[SevenNet-l3i5+D3(BJ) (machine-learned potential)] ScAlN₂ in P3m1, no. 156, +0.75% uniaxial strain along [0001]: cell volume per atom = 12.3 Å³/atom
[PBE+U] H4CuO2Cl2 in C2/m (remark: not the ground state): maximum spin magnetic moment on a single atom = 0.718 Bohr magnetons
[DFT-PBEsol] BiVO₄ (BVO) in P4/nbm, no. 125, +1.6% uniaxial strain along [100]: cell volume per atom = 12.5 Å³/atom [measured: unstrained BiVO4 (Pbcn): volume = 13.51 Å³/atom (diffraction)]
[MACE-MPA-0 (machine-learned potential)] LaRh2InSb in I4mm: compression modulus = 76 GPa
[WC] WCr₃O₁₂ in Pm, no. 6 (remark: doubtful: it includes the strain energy of another functional's geometry): ΔE_f = -1.83 eV per atom
[DFT-PBEsol] BiCoO3 in R3c, +1% biaxial strain in the (0001) plane (remark: doubtful: the average over energy may be far from the value at the Fermi level itself, and can even change the other way): near-Fermi-level density of states (DOS, window half-width ≈ 0.2 eV) = 0.329 states/eV per atom
[PBEsol+U] K2NiF4-type potassium tetrafluoromanganate(II), -1.5% uniaxial strain along [110]: maximum spin magnetic moment on a single atom = 4.623 Bohr magnetons [measured: unstrained K2MnF4 (tetragonal, I4/mmm): ordered moment = 4.5 μB (for Mn, neutron diffraction)]
[rSCAN] In3Cu5O4 in Cm (remark: doubtful): near-Fermi-level density of states (DOS, window half-width ≈ 0.4 eV) = 0.179 states/eV per atom
[DFT-PBE] RbAuC2N2 in R-3: effective mass of electrons = 0.75 m_e
[SevenNet-0 (machine-learned potential)] CoRuCu4 in P4/mmm (remark: doubtful: it relaxed to a cell whose proportions differ from the given one's by over 8%): cell volume per atom = 14.7 Å³/atom
[DFT-r2SCAN] Ni2CuSn in P3m1: ΔE_f = -0.06 eV per atom
[DFT-r2SCAN] Ti₂Pt₂GeSi in Pmn2₁, no. 31: lattice parameter along the a axis = 3.835 Å, b lattice parameter = 6.400 Å, lattice parameter c = 7.429 Å, D_calc = 10.69 g/cc, nearest-neighbor distance averaged over all atoms = 2.494 Å, shortest Ti nearest-neighbour distance = 2.646 Å
[DFT (LDA)] Ga₂AsBr in R3m, no. 160, +0.5% biaxial strain in the (0001) plane: lowest zone-center optical phonon frequency (negative if imaginary) = 36.23 cm-1
[DFT-r2SCAN] zinc-blende ZnTe (remark: doubtful: it includes the strain energy of another functional's geometry): ΔE_f = -0.56 eV per atom [measured: formation enthalpy = -28.5 kcal/mol (298 K)]
[DFT-PBEsol] Pb₃Ge₅ in P3m1, no. 156: D_calc = 6.995 g/cc, nearest-neighbor distance averaged over all atoms = 2.583 Å, lattice parameter along the a axis = 4.344 Å, lattice parameter c = 14.30 Å, ⟨d_NN⟩ (Pb site, 4-fold coordination) = 2.747 Å
[PET-MAD-S 1.6 (machine-learned potential)] Ta₂F in C2/m, no. 12: cell volume per atom = 16.0 Å³/atom
[DFT-PBEsol] Ba2LuAg3O6 in P4/mmm: lattice parameter along the a axis = 4.011 Å, lattice parameter c = 12.32 Å, D_calc = 7.279 g/cc, nearest-neighbor distance averaged over all atoms = 2.197 Å
[RPBE] NiS (nickel(II) sulfide) in P4₂/m, no. 84: cell volume per atom = 15.0 Å³/atom [measured: NiS (R3m): volume = 13.96 Å³/atom (diffraction)]
[DFT-PBE] TaV4Al3 in I4/mcm: maximum spin magnetic moment on a single atom = 0.000 Bohr magnetons
[r2SCAN+SOC] Zn3SiS in P3m1 (remark: doubtful: it includes the strain energy of another functional's geometry): ΔE_f = -0.13 eV per atom
[PET-OMat-S (machine-learned potential)] FeB-type titanium monosilicide, +1% uniaxial strain along [001]: elastic strain energy = 1.212 meV per atom, σ (uniaxial, tension positive) = 2.572 GPa
[PBE0] LaTaO₄ (lanthanum tantalate) in P2/c, no. 13, -1% uniaxial strain along [001]: calculated band-gap energy = 6.28 eV
[DFT-PBEsol] MgIn₂HfO₆ in P3̄m1, no. 164 (remark: doubtful): reciprocal of the direction-averaged inverse hole effective mass = 1.508 m_e
[PET-OMAD-S (machine-learned potential)] Ti4C3N in Pm-3m, on the lattice of Hf4C3N: polycrystalline longitudinal sound velocity = 7.539 km/s, isotropic aggregate V_S = 4.737 km/s, Debye temperature from elastic wave velocities = 678.0 K
[PBE+D3(BJ)] Al₄Se₃S in P3m1, no. 156 (remark: without LO-TO splitting): maximum zone-center phonon frequency (no LO-TO splitting) = 471 cm-1
[DFT-PBEsol] TiSe₂ (titanium diselenide) in P4₂/nmc, no. 137, at 2 GPa (remark: doubtful): near-Fermi-level density of states (DOS, window half-width ≈ 0.2 eV) = 0.288 states/eV per atom
[DFT-PBE] MgCdZn₂O₄ in Pm, no. 6: lattice parameter along the a axis = 4.735 Å, b lattice parameter = 3.344 Å, lattice parameter c = 6.747 Å, D_calc = 5.152 g/cc, nearest-neighbor distance averaged over all atoms = 2.024 Å, β (conventional cell) = 90.03 deg
[DFT-r2SCAN] Cu2SnS3 in Cc, -1.2% biaxial strain in the (001) plane: maximum distance from Cu to its first-shell neighbors = 2.313 Å, strain perpendicular to the (001) plane = 0.943 %
[GW (G0W0 from PBE)] Zn₃SSeTe in P3m1, no. 156, +1.5% biaxial strain in the (0001) plane: calculated lowest direct band-gap energy E_dir = 0.884 eV
[DFT-PBE] Mn₂SeTe in P6̄m2, no. 187, -1.6% biaxial strain in the (0001) plane: calculated band-gap energy = 0.00 eV [measured: Mn2SeTe (alloy, P63mc): band gap = 2.7 eV (film, UV-visible optical transmission)]
[rSCAN] 8H-SiC in P63mc: calculated band-gap energy = 2.16 eV [measured: band gap = 2.86 eV (8H, indirect, exciton gap)]
[SevenNet-0 (machine-learned potential)] FeCoF₄ in Cmmm, no. 65, -0.8% uniaxial strain along [010]: lowest zone-center optical phonon frequency (negative if imaginary) = 58.37 cm-1